Computed values

Formula & Space group & Case & measured & Functional & Result \\
\hline
Y3PBi2 & P-3m1 & - & - & AM05 & electronic density of states near the Fermi level (within about 0.2 eV) 0.243 states/eV per atom \\
Rh3Cu & C2/m & - & - & HSE12s & electronic density of states near the Fermi level (within about 0.4 eV) 0.797 states/eV per atom \\
SnZrS$_{3}$ & Pnma, #62 & (010) face, 5.5 Å film & bulk SnZrS3 (Pnma): band gap 1.21 eV (powder, optical measurement) & HSE06 hybrid DFT & theoretical bandgap 2.38 eV \\
La$_{2}$BiSbTe$_{2}$ & P$\bar{4}$m2, #115 & lead-for-bismuth substitution (PbBi), 1 in 4 & - & r2SCAN meta-GGA & energy of substitution 0.55 eV \\